SrAl2Si2 (P-3m1): theory against experiment

Lattice constant a: calculated: DFT (PBEsol) 4.178 Å; DFT (PBE) 4.208 Å; DFT (r2SCAN) 4.188 Å | lab: 4.19 Å (trigonal CaAl2Si2-type, powder XRD)
Melting point: calculated: DFT (r2SCAN) 1296 K | lab: 1293 K (thermal analysis)
Bulk modulus: calculated: DFT (r2SCAN) 64 GPa; PET-OMAD-S (machine-learned potential) 57.55 GPa; DFT (PBEsol) 62.4 GPa | lab: 64 GPa (alpha, trigonal CaAl2Si2-type, powder, 300 K, high-pressure synchrotron XRPD)
Lattice constant c: calculated: DFT (r2SCAN) 7.443 Å; DFT (PBE) 7.437 Å; DFT (PBEsol) 7.329 Å | lab: 7.429 Å (trigonal CaAl2Si2-type, powder XRD)